DFT results

Calculations on BeAg2SnTe4 [I-42m] with DFT (r2SCAN) yield a unit cell dimension a of 6.087 Å, a lattice constant c of 13.10 Å, a ρ_calc of 5.841 g/cm3, a mean NN distance of 2.598 Å and a minimum distance between any two atoms of 2.486 Å.

With hybrid DFT (HSE06), we obtain for a (110)-oriented slab of CdO (about 11 Å thick, with Zn for the outermost Cd) a calculated band gap of 1.7 eV.

With DFT (r2SCAN), we obtain for Ge substituting for Sn in Pd5SnSe [P4/mmm] (1 in 4) a unit cell dimension a of 4.099 Å, a lattice constant c of 6.894 Å, a ⟨d_NN⟩ (dopant site, 12-fold coordination) of 2.787 Å and a change in average atomic volume of -0.846 %.

Calculations on MgHf4In5 [P4/mmm] with r2SCAN+D3(BJ) yield an average volume per atom of 21 Å³ per atom.

With r2SCAN+D3(BJ), we obtain for Re substituting for Sn in Cd2SnO4 [Pbam] (1 in 4) (remark: doubtful: differences from other cells or methods may come from unequal k-meshes, smearings or other settings) a maximum site-projected spin moment of 1.699 μ_B.

Calculations on SrLaRh2N2 [P-4m2] with mBEEF yield a near-Fermi-level density of states (DOS, window half-width ≈ 0.4 eV) of 0.376 states/eV per atom.

Calculations on the C_N defect (next to 4 Sc) in ScAlN2 [R3m] (1 in 16) with AM05 yield a net magnetic moment of the simulation cell (spin only) of 0.998 μ_B and a maximum site-projected spin moment of 0.320 μ_B.

With DFT (PBEsol), we obtain for the (110) surface of Sc2CoIn [P4/mmm] (6.7 Å film) an electron work function of 3.9 eV.

With DFT (PBEsol), we obtain for LaYSn2 [Pm] a near-Fermi-level density of states (DOS, window half-width ≈ 0.4 eV) of 0.683 states/eV per atom, a Voigt–Reuss–Hill shear modulus of 33.75 GPa, a VRH Young's modulus of 86.63 GPa, an enthalpy of mixing ΔH_mix from the Cmcm end members LaSn and YSn of 22.86 meV per atom, a ν_H of 0.283 and a polycrystalline longitudinal sound velocity of 4.085 km/s.

With HISS, we obtain for a (010)-oriented surface of ZnSnPSb [Cc] (8.4 Å film) a CBM depth below vacuum of 4.3 eV.

With hybrid DFT (HSE06), we obtain for a (001)-oriented surface of Sc3Zn4Al2 [C2/m] (14.5 Å film) an electron work function of 3.7 eV.

With DFT (r2SCAN), we obtain for Fe2PdB2 [P4/mbm] a single-crystal elastic constant C13 of 165.4 GPa, a single-crystal elastic constant C33 of 242.2 GPa, a single-crystal elastic constant C44 of 146.8 GPa, a maximum site-projected spin moment of 2.579 μ_B, a ν_H of 0.295 and a polycrystalline longitudinal sound velocity of 6.539 km/s.

In experiments on GaP (F-43m), the formation enthalpy is -103 kJ/mol, or -0.535 eV per atom (from red phosphorus, at 298 K, by solution calorimetry in liquid tin). With DFT (r2SCAN), we obtain for GaP [P42/mnm] a formation energy from the elements of -0.4 eV/atom.

With DFT (r2SCAN), we obtain for Cl substituting for N (site 1 of 5) in TaW3MoN5 [P3m1] (1 in 20) a unit cell dimension a of 2.897 Å, a lattice constant c of 14.57 Å, a ⟨d_NN⟩ (dopant site, 6-fold coordination) of 2.421 Å and a change in average atomic volume of 2.826 %.

With hybrid DFT (HSE06), we obtain for a neutral N vacancy (next to 1 In and 5 Sc) in Sc5In3N8 [Cmmm] (32-atom cell, from the pure elements) (remark: doubtful: it includes the strain energy of another functional's geometry) an E_f of 3.6 eV.

Experimentally, UAsS (P4/nmm) has a band gap of 0 eV (a metal, no gap). Calculations on UAsS [P4/nmm] with HISS yield a calculated band gap of 0.0 eV.

With hybrid DFT (HSE06), we obtain for the Al_Si defect (site 2 of 3) in SrSi6 [Cmcm] (1 in 36) a near-Fermi-level density of states (DOS, window half-width ≈ 0.4 eV) of 0.220 states/eV per atom.

With r2SCAN+rVV10, we obtain for the neutral V_Ni defect in Pd4Ni [R-3m] (35-atom cell, Pd-rich) (remark: doubtful: it includes the strain energy of another functional's geometry) an E_f of 1.4 eV.

Calculations on In2BiSbO4 [P2/m] with SCAN (remark: doubtful: it includes the strain energy of another functional's geometry) yield an enthalpy of mixing ΔH_mix from the R-3m end members InBiO2 and InSbO2 of -0.626 meV per atom.

Calculations on ScFeCo2C [P4/mmm] with DFT (LDA) yield a near-Fermi-level density of states (DOS, window half-width ≈ 0.4 eV) of 0.790 states/eV per atom, a spin polarization near the Fermi level of -22.59 % and a maximum site-projected spin moment of 0.457 μ_B.

With hybrid DFT (HSE06), we obtain for a (11-20)-oriented surface of Sc2SbTe [R-3m] (6.2 Å film) an electron work function of 3.7 eV.

With rMS-RPBEl, we obtain for a (11-20) film of HfTe (about 7 Å thick, with Se for the outermost Te) an E_vac − E_VBM of 3.4 eV.

With TM, we obtain for a neutral Te vacancy (8-fold site) in Y7Au2Te2 [Imm2] (33-atom cell) a near-Fermi-level density of states (DOS, window half-width ≈ 0.4 eV) of 1.004 states/eV per atom.

Calculations on the S_P defect in In6PAs2Sb3 [P3m1] (1 in 4) with hybrid DFT (HSE06) yield a calculated energy gap between occupied and unoccupied states of 0.000 eV.